Simulation summary

At the r²SCAN level, cubic TaKI6 [F-43m] shows a volume of 47.3 Å³/atom.

In the lab, ZrSiO4 (I41/a) shows a volume of 9.81 Å³/atom (diffraction). At the GGA-PBE level, reidite (zirconium silicate) [I41/a] shows a volume of 10.1 Å³/atom.

At the r²SCAN level, orthorhombic CrK2S2 [Immm] shows a volume of 25.1 Å³/atom.

In experiments on CuBr2 (C2/m), the volume is 25.58 Å³/atom (293 K, diffraction). According to r2SCAN+D4, monoclinic CuBr2 (copper(II) bromide) [C2/m] has a volume of 25.5 Å³/atom.

At the r²SCAN level, GdNiPb [P-62m] shows a volume of 21.2 Å³/atom.

Measurements on RuV (Pm-3m) find a volume of 13.50 Å³/atom (diffraction). At the r²SCAN level, orthorhombic RuV [Pmma] shows a volume of 13.4 Å³/atom.

At the r2SCAN+rVV10 level, Cu2GeTe2Se [Cc] shows a volume of 24.6 Å³/atom.

At the r²SCAN level, trigonal IrRb2N2 [P-3m1] shows a volume of 25.0 Å³/atom.

According to r2SCAN+U, tetragonal Mn3Sr4O9 [I4mm] has a volume of 12.7 Å³/atom.

As measured, RuNb (Pm-3m) has a volume of 16.14 Å³/atom (diffraction). At the r²SCAN level, B2 RuNb shows a volume of 15.8 Å³/atom.

In the lab, BiOBr (P4/nmm) shows a volume of 20.64 Å³/atom (diffraction). According to HSEsol, cubic BiOBr (bismuth oxybromide) [P213] has a volume of 21.1 Å³/atom.

In experiments on AlSb (F-43m), the volume is 28.86 Å³/atom (diffraction). At the r2SCAN+rVV10 level, AlSb [I-43d] shows a volume of 28.2 Å³/atom.

Measurements on CaMgSiO4 (Pnma) find a volume of 12.24 Å³/atom (diffraction). At the HSE level, monticellite (calcium magnesium orthosilicate) shows a volume of 12.2 Å³/atom.

According to r²SCAN, orthorhombic Rh2PtO4 [Pmmn] has a volume of 11.6 Å³/atom.

According to r²SCAN, orthorhombic Ca2SiB7 [Cmmm] has a volume of 11.7 Å³/atom.

At the r²SCAN level, EuPt2Al2 [P-3m1] shows a volume of 21.3 Å³/atom.